Simulation summary

Q: What does rev-vdW-DF2 give for Cs4HgTeF4 (space group P3m1, #156)?
A: The theoretical band gap is 0.11 eV.

Task: estimate the evGW0 result for SrGa4As4 (space group P-3m1, #164).
Answer: theoretical band gap 0.49 eV

Q: What does GW (G0W0 from r²SCAN) give for Cs2O2 (cesium peroxide) (space group Immm, #71)?
A: The theoretical band gap is 3.86 eV.

Task: estimate the hybrid DFT (HSE06) result for NaCdP (space group P6_3/mmc, #194).
Answer: theoretical band gap 1.10 eV

Task: estimate the hybrid DFT (HSE06) result for Hg3Ge3Si5O17 (space group P1, #1).
Answer: theoretical band gap 3.11 eV

Task: estimate the DD-r²SCANH with spin-orbit coupling result for CaMgMo2O8 (space group P-3m1, #164).
Answer: theoretical band gap 7.34 eV

Task: estimate the hybrid DFT (HSE06) result for LiInSi2As4 (space group Pc, #7).
Answer: theoretical band gap 1.60 eV

Task: estimate the DD-r²SCANH with spin-orbit coupling result for KNaRhH5 (space group Cm, #8).
Answer: theoretical band gap 3.19 eV

Q: What does r²SCAN+rVV10 give for Cs2LiAlF6 (space group P-3m1, #164)?
A: The theoretical band gap is 8.29 eV.

Task: estimate the HSE06+D3 result for NaH2SI (space group Pmma, #51).
Answer: theoretical band gap 5.03 eV

Task: estimate the DFT (r2SCAN) result for Na2PtH2 (space group Fdd2).
Answer: theoretical band gap 0.73 eV

Q: What does DFT (PBEsol) give for ScCuSn (space group P63mc)?
A: The theoretical band gap is 0.00 eV.

Q: What does GW (G0W0 from r²SCAN) give for KBH4 (potassium tetrahydroborate) (space group P3m1, #156) (start: r²SCAN)?
A: The theoretical band gap is 9.48 eV.

Task: estimate the hybrid DFT (HSE06) result for Na2PdSb2 (space group Cmcm, #63).
Answer: theoretical band gap 0.61 eV

Task: estimate the DD-r²SCANH with spin-orbit coupling result for AcCl3 (actinium trichloride) (space group P6_3/m, #176).
Answer: theoretical band gap 7.77 eV

Q: What does DFT (r2SCAN) give for Cu7Al (space group Fm-3m)?
A: The theoretical band gap is 0.00 eV.

Q: What does an optimally tuned hybrid with spin-orbit coupling give for BiHg2F5 (space group Pmc2_1, #26)?
A: The theoretical band gap is 5.07 eV.

Task: estimate the hybrid DFT (HSE06) result for La2SnS5 (space group Pbam, #55).
Answer: theoretical band gap 0.58 eV

When Bi2GeO5 (orthorhombic, Cmc21) is measured, the optical gap is 3.35 eV (powder, nanostructure, from absorption edge near 370 nm, nanosheet microflowers, UV-vis diffuse reflectance).
Task: estimate the G0W0 with spin-orbit coupling result for Bi2GeO5 (space group Cmc2_1, #36).
Answer: theoretical band gap 3.89 eV

Q: What does r²SCAN+rVV10 give for ClO2F7 (space group C2, #5)?
A: The theoretical band gap is 3.77 eV.

Q: What does DD-r²SCANH with spin-orbit coupling give for Fe2P-type barium chloride?
A: The theoretical band gap is 7.36 eV.

As measured, IrTe2 (C2/m) has a band gap of 0 eV (a metal, no gap).
Q: What does r²SCAN+rVV10 give for IrTe2 (space group P-3m1)?
A: The theoretical band gap is 0.00 eV.

Task: estimate the hybrid DFT (HSE06) result for ordered K0.5Na0.5BO2 (space group R-3, #148).
Answer: theoretical band gap 5.92 eV

Task: estimate the hybrid DFT (HSE06) result for Cs2CdTiSe4 (space group Fddd, #70).
Answer: theoretical band gap 3.10 eV